First-principles data

crystal  space group  case  experiment  theory  remark  result
Ta2Ru3Sn2  R3m  at 300 K  -  r²SCAN  -  lattice thermal conductivity κ_L 10 W/mK; lattice thermal conductivity κ_l in the absence of isotopic disorder 11 W/mK; κ_L at 100 nm grain size 6.2 W/mK; phonon thermal diffusivity 4.7 mm²/s; isochoric heat capacity per unit volume 2.24 MJ/(m³ K); heat-capacity-weighted mean anharmonic linewidth relative to frequency (%) 0.56
Ta2GaC MAX phase  -  at T = 600 K  -  r²SCAN  metallic, and in good metals electrons carry most of the heat; by r2SCAN, their part is 38 W/(m K) at 300 K; the lattice part leaves out scattering by electrons, so may be too high  lattice thermal conductivity κ_L 9.0 W/mK; lattice thermal conductivity κ_l in the absence of isotopic disorder 9.1 W/mK; κ_L at 100 nm grain size 6.5 W/mK; phonon thermal diffusivity 3.3 mm²/s; isochoric heat capacity per unit volume 2.77 MJ/(m³ K); heat-capacity-weighted mean anharmonic linewidth relative to frequency (%) 1.3
La3BeScS7  #173  at T = 600 K  -  r²SCAN  -  κ_L along a 1.0 W/mK; lattice thermal conductivity along the b axis 1.0 W/mK; lattice thermal conductivity along [001] 1.7 W/mK
Ba2SrTe3  P-3m1  at 300 K  -  r2SCAN+rVV10  -  κ_L along a 6.3 W/mK; lattice thermal conductivity along the b axis 6.3 W/mK; lattice thermal conductivity along [001] 6.6 W/mK
TmVO3  Pnma  at 600 K  -  r2SCAN+U  -  lattice thermal conductivity κ_L 3.1 W/mK; lattice thermal conductivity κ_l in the absence of isotopic disorder 3.1 W/mK; κ_L at 100 nm grain size 2.5 W/mK; phonon thermal diffusivity 0.88 mm²/s; isochoric heat capacity per unit volume 3.55 MJ/(m³ K); heat-capacity-weighted mean anharmonic linewidth relative to frequency (%) 4.4
ordered CuGaSe0.5S1.5  #5  at T = 600 K  -  r²SCAN  -  κ_L along a 4.1 W/mK; lattice thermal conductivity along the b axis 3.8 W/mK; lattice thermal conductivity along [001] 4.2 W/mK
LiNbO3-type FeScO3  R3c  at 300 K  -  r2SCAN+U  -  κ_L along a 12 W/mK; lattice thermal conductivity along the b axis 12 W/mK; lattice thermal conductivity along [001] 12 W/mK
Na2Cd3Br8  #12  at T = 300 K  -  r2SCAN+rVV10  -  lattice thermal conductivity κ_L 0.62 W/mK; lattice thermal conductivity κ_l in the absence of isotopic disorder 0.62 W/mK; κ_L at 100 nm grain size 0.54 W/mK; phonon thermal diffusivity 0.44 mm²/s; isochoric heat capacity per unit volume 1.40 MJ/(m³ K); heat-capacity-weighted mean anharmonic linewidth relative to frequency (%) 7.4
SrGeSe2  #26  at T = 300 K  -  r2SCAN+rVV10  -  lattice thermal conductivity κ_L 2.3 W/mK; lattice thermal conductivity κ_l in the absence of isotopic disorder 2.3 W/mK; κ_L at 100 nm grain size 1.9 W/mK; phonon thermal diffusivity 1.5 mm²/s; isochoric heat capacity per unit volume 1.55 MJ/(m³ K); heat-capacity-weighted mean anharmonic linewidth relative to frequency (%) 2.0
calcium scandium oxide  #63  at T = 600 K  -  r²SCAN  -  κ_L along a 6.3 W/mK; lattice thermal conductivity along the b axis 5.1 W/mK; lattice thermal conductivity along [001] 4.3 W/mK
Ag2CuFeO4  #10  at T = 300 K  -  r2SCAN+U  -  lattice thermal conductivity κ_L 23 W/mK; lattice thermal conductivity κ_l in the absence of isotopic disorder 23 W/mK; κ_L at 100 nm grain size 13 W/mK; phonon thermal diffusivity 8.3 mm²/s; isochoric heat capacity per unit volume 2.78 MJ/(m³ K); heat-capacity-weighted mean anharmonic linewidth relative to frequency (%) 1.2
Sr2Cu3O5  #65  at T = 600 K  -  r²SCAN  -  lattice thermal conductivity κ_L 3.5 W/mK; lattice thermal conductivity κ_l in the absence of isotopic disorder 3.5 W/mK; κ_L at 100 nm grain size 2.8 W/mK; phonon thermal diffusivity 1.2 mm²/s; isochoric heat capacity per unit volume 3.00 MJ/(m³ K); heat-capacity-weighted mean anharmonic linewidth relative to frequency (%) 5.5
Cu2ZnSiSeS3  #8  at T = 300 K  -  r²SCAN  -  lattice thermal conductivity κ_L 6.8 W/mK; lattice thermal conductivity κ_l in the absence of isotopic disorder 6.9 W/mK; κ_L at 100 nm grain size 2.6 W/mK; phonon thermal diffusivity 3.4 mm²/s; isochoric heat capacity per unit volume 1.98 MJ/(m³ K); heat-capacity-weighted mean anharmonic linewidth relative to frequency (%) 2.5
pyrophanite (manganese metatitanate)  -  at T = 600 K  -  r2SCAN+U  -  κ_L along a 4.5 W/mK; lattice thermal conductivity along the b axis 4.5 W/mK; lattice thermal conductivity along [001] 3.7 W/mK
ordered MgTe0.5S0.5  #122  at T = 300 K  -  r2SCAN+rVV10  -  lattice thermal conductivity κ_L 8.4 W/mK; lattice thermal conductivity κ_l in the absence of isotopic disorder 8.8 W/mK; κ_L at 100 nm grain size 3.9 W/mK; phonon thermal diffusivity 6.2 mm²/s; isochoric heat capacity per unit volume 1.37 MJ/(m³ K); heat-capacity-weighted mean anharmonic linewidth relative to frequency (%) 0.85
LaCuO2  #194  at T = 600 K  -  r²SCAN  -  κ_L along a 5.3 W/mK; lattice thermal conductivity along the b axis 5.3 W/mK; lattice thermal conductivity along [001] 6.3 W/mK
Mg2Al2Se3S2  #164  at T = 300 K  -  r2SCAN+rVV10  -  κ_L along a 12 W/mK; lattice thermal conductivity along the b axis 12 W/mK; lattice thermal conductivity along [001] 1.2 W/mK
SrMgZnF6  P-31c  at 300 K  -  r²SCAN  -  lattice thermal conductivity κ_L 3.6 W/mK; lattice thermal conductivity κ_l in the absence of isotopic disorder 3.6 W/mK; κ_L at 100 nm grain size 2.8 W/mK; phonon thermal diffusivity 1.4 mm²/s; isochoric heat capacity per unit volume 2.56 MJ/(m³ K); heat-capacity-weighted mean anharmonic linewidth relative to frequency (%) 3.2
Y3CrO6  #148  at T = 300 K  -  r2SCAN+U  -  lattice thermal conductivity κ_L 13 W/mK; lattice thermal conductivity κ_l in the absence of isotopic disorder 13 W/mK; κ_L at 100 nm grain size 6.6 W/mK; phonon thermal diffusivity 5.5 mm²/s; isochoric heat capacity per unit volume 2.43 MJ/(m³ K); heat-capacity-weighted mean anharmonic linewidth relative to frequency (%) 1.1
RbInS2  #140  at T = 300 K  -  r2SCAN+rVV10  -  lattice thermal conductivity κ_L 3.4 W/mK; lattice thermal conductivity κ_l in the absence of isotopic disorder 3.4 W/mK; κ_L at 100 nm grain size 2.5 W/mK; phonon thermal diffusivity 2.4 mm²/s; isochoric heat capacity per unit volume 1.45 MJ/(m³ K); heat-capacity-weighted mean anharmonic linewidth relative to frequency (%) 3.0
NiSnTeO6  #163  at T = 600 K  -  r2SCAN+U  -  lattice thermal conductivity κ_L 11 W/mK; lattice thermal conductivity κ_l in the absence of isotopic disorder 11 W/mK; κ_L at 100 nm grain size 6.9 W/mK; phonon thermal diffusivity 3.2 mm²/s; isochoric heat capacity per unit volume 3.44 MJ/(m³ K); heat-capacity-weighted mean anharmonic linewidth relative to frequency (%) 1.8
half-Heusler HfPdSn  -  at T = 300 K  -  r²SCAN  -  lattice thermal conductivity κ_L 15 W/mK; lattice thermal conductivity κ_l in the absence of isotopic disorder 16 W/mK; κ_L at 100 nm grain size 8.4 W/mK; phonon thermal diffusivity 8.2 mm²/s; isochoric heat capacity per unit volume 1.89 MJ/(m³ K); heat-capacity-weighted mean anharmonic linewidth relative to frequency (%) 0.58
Cs2UO2Se2  #12  at T = 600 K  -  r2SCAN+rVV10  -  κ_L along a 0.67 W/mK; lattice thermal conductivity along the b axis 1.0 W/mK; lattice thermal conductivity along [001] 0.52 W/mK
SrTiSi2O7  Cmcm  at 300 K  -  r²SCAN  -  lattice thermal conductivity κ_L 4.3 W/mK; lattice thermal conductivity κ_l in the absence of isotopic disorder 4.3 W/mK; κ_L at 100 nm grain size 3.6 W/mK; phonon thermal diffusivity 1.9 mm²/s; isochoric heat capacity per unit volume 2.25 MJ/(m³ K); heat-capacity-weighted mean anharmonic linewidth relative to frequency (%) 2.5
K2MgSn2S6  #12  at T = 300 K  -  r2SCAN+rVV10  -  lattice thermal conductivity κ_L 2.2 W/mK; lattice thermal conductivity κ_l in the absence of isotopic disorder 2.2 W/mK; κ_L at 100 nm grain size 1.7 W/mK; phonon thermal diffusivity 1.4 mm²/s; isochoric heat capacity per unit volume 1.55 MJ/(m³ K); heat-capacity-weighted mean anharmonic linewidth relative to frequency (%) 2.6
LuGaO3  #185  at T = 600 K  -  r²SCAN  -  κ_L along a 6.6 W/mK; lattice thermal conductivity along the b axis 6.6 W/mK; lattice thermal conductivity along [001] 8.0 W/mK
CuNiInF6  #163  at T = 300 K  -  r2SCAN+U  -  lattice thermal conductivity κ_L 1.2 W/mK; lattice thermal conductivity κ_l in the absence of isotopic disorder 1.2 W/mK; κ_L at 100 nm grain size 1.1 W/mK; phonon thermal diffusivity 0.41 mm²/s; isochoric heat capacity per unit volume 2.86 MJ/(m³ K); heat-capacity-weighted mean anharmonic linewidth relative to frequency (%) 6.9
NbIr3  #221  at T = 600 K  -  r²SCAN  metallic, and in good metals electrons carry most of the heat; by r2SCAN, their part is 94 W/(m K) at 300 K; the lattice part leaves out scattering by electrons, so may be too high  lattice thermal conductivity κ_L 13 W/mK; lattice thermal conductivity κ_l in the absence of isotopic disorder 13 W/mK; κ_L at 100 nm grain size 10 W/mK; phonon thermal diffusivity 4.6 mm²/s; isochoric heat capacity per unit volume 2.76 MJ/(m³ K); heat-capacity-weighted mean anharmonic linewidth relative to frequency (%) 0.62
MgZn2Se3  #9  at T = 300 K  MgZn2Se3 (alloy, P63mc): thermal conductivity = 2.287 W/(m K) (295 K, photopyroelectric calorimetry)  r²SCAN  -  κ_L along a 12 W/mK; lattice thermal conductivity along the b axis 11 W/mK; lattice thermal conductivity along [001] 12 W/mK
IrSbP  P21/c  at 300 K  -  r²SCAN  -  κ_L along a 32 W/mK; lattice thermal conductivity along the b axis 35 W/mK; lattice thermal conductivity along [001] 36 W/mK
ordered In0.5Al0.5O  #166  at T = 300 K  -  r²SCAN  These force constants put the top of the spectrum at 704 cm⁻¹, where frozen waves give 798, so the fit is doubtful; metallic, and in good metals electrons carry most of the heat; the lattice part leaves out scattering by electrons, so may be too high  lattice thermal conductivity κ_L 36 W/mK; lattice thermal conductivity κ_l in the absence of isotopic disorder 36 W/mK; κ_L at 100 nm grain size 20 W/mK; phonon thermal diffusivity 14 mm²/s; isochoric heat capacity per unit volume 2.65 MJ/(m³ K); heat-capacity-weighted mean anharmonic linewidth relative to frequency (%) 0.98
MgMn5O8  #119  at T = 600 K  -  r2SCAN+U  -  κ_L along a 7.9 W/mK; lattice thermal conductivity along the b axis 7.9 W/mK; lattice thermal conductivity along [001] 4.2 W/mK